According to r2SCAN+rVV10, ZnLuPO [R3̄m, #166] (temperature: 300) has a lattice thermal conductivity in its best direction at 300 K by the Boltzmann equation in r2SCAN of 8.16 W/(m K), a mean lattice thermal conductivity with one isotope of each element at 300 K by the Boltzmann equation in r2SCAN of 7.07 W/(m K), a share of the heat-carrying phonons' scattering that is by four-phonon collisions at 300 K by the Boltzmann equation in r2SCAN of 7.4 %, a free path beyond which half of the heat is carried at 300 K by the Boltzmann equation in r2SCAN of 40.5 nm, a lattice thermal conductivity along a at 300 K by the Boltzmann equation in r2SCAN of 8.16 W/(m K) and a lattice thermal conductivity along b at 300 K by the Boltzmann equation in r2SCAN of 8.16 W/(m K).

According to DFT (r2SCAN), ordered CaGe₀.₅Si₁.₅ [Imm2, #44] has a width of the hyperbolic range of photon energy of 0.00 eV, a chroma C* of 11, a lightness L* of 73, a redness a* of 10, a yellowness b* of 6 and a least plasma energy over polarisations of 3.10 eV.

In experiments on TlSbSe2 (Cmmm), the volume is 28.21 Å³/atom (diffraction). According to r2SCAN+rVV10, TlSbSe₂ [R3̄m, #166] has a volume of 28.2 Å³/atom.

In the lab, FeSi2 (P4/mmm) shows a density of 4.74 g/cm³ (tetragonal, 298 K). According to DFT (r2SCAN), FeSi2 [P4/mmm] has a density of 5.06 g/cm³, an energy above competing phases of 71 meV/atom, a cohesive energy of 4.88 eV/atom and a states at Fermi level of 0.30 per eV per atom.

At the r2SCAN+U level, VFeO₄ [P1̄, #2] shows a lowest optical vibration at Γ of 132 cm⁻¹.

At the DFT (r2SCAN) level, Nb₂ScO₂N₃ [Cmcm, #63] shows a calculated least direct gap of 1.48 eV.

At the DFT (PBEsol) level, TiZrZn₂N₄ [P3m1, #156] shows a density of 6.00 g/cm³ and an energy above competing phases of 58 meV/atom.

At the r2SCAN+U level, Mn₂LaKO₆ [Fm3̄m, #225] shows a bulk modulus of 197 GPa.